Calculations on simple cubic As with GGA-PBE yield a volume of 20.5 Å^3/atom. When As (R-3m) is measured, the volume is 21.52 Å³/atom (299 K, diffraction).

With GGA-PBEsol, we obtain for Cd3SiS (space group P3m1) a volume of 20.7 Å^3/atom.

With PBEsol0, we obtain for ordered Sn0.5Ge0.5S0.25Se0.75 (space group Pm) (+1.2% [100] uniaxial strain) a calculated minimum direct band gap of 1.970 eV.

Calculations on LiBPbO4 (space group I-4) with SevenNet-0 (machine-learned potential) yield a compression modulus of 56 GPa.

Calculations on cubic Co3O4 with vdW-DF-cx (remark: not the ground state; doubtful: the gap is so narrow that the bands may be crossed or inverted) yield a calculated VBM–CBM gap of 0.02 eV.

With GGA-PBEsol, we obtain for ordered GeTe0.5S0.5 (space group P4/mmm) a volume of 22.7 Å^3/atom.

Calculations on GeAs2S2Te2 (space group I-4m2) with MACE-MPA-0 (machine-learned potential) yield a ΔE_f of 0.09 eV per atom.

With GGA-PBEsol, we obtain for Al2NP (space group P3m1) a unit-cell edge length a of 3.460 Å, a lattice parameter c of 5.764 Å, a mass density of 2.749 g/cc, a mean nearest-neighbor separation of 2.025 Å, a smallest first-neighbour distance of nitrogen of 1.899 Å and a d_max from N to its first coordination shell of 2.053 Å.

With SevenNet-l3i5 (machine-learned potential), we obtain for Cd7S3Se2Te2 (space group Imm2) (+1% isotropic strain within the (010) plane) a strain energy of 1.256 meV/atom and an average in-plane stress (tensile positive) of 0.674 GPa.

Calculations on berlinite (AlPO4) (space group P3121) with GGA-PBEsol yield a mass density of 2.557 g/cc, a mean nearest-neighbor separation of 1.570 Å, a unit-cell edge length a of 4.987 Å, a lattice parameter c of 11.03 Å and an avg. NN distance at the Al site (4 neighbors) of 1.746 Å. In the lab, it shows a density of 2.566 g/cm³ (trigonal, 293 K) and a = 4.942, c = 10.97 Å (berlinite (α-quartz type), 298 K, X-ray diffraction).

With PBE+D3, we obtain for Al2PAs (space group P3m1) a calculated minimum direct band gap of 1.746 eV.

With GGA-PBE, we obtain for an ultrathin sheet of HfNBr (in-plane strain: +1%, biaxial) a CBM depth below vacuum of 4.06 eV.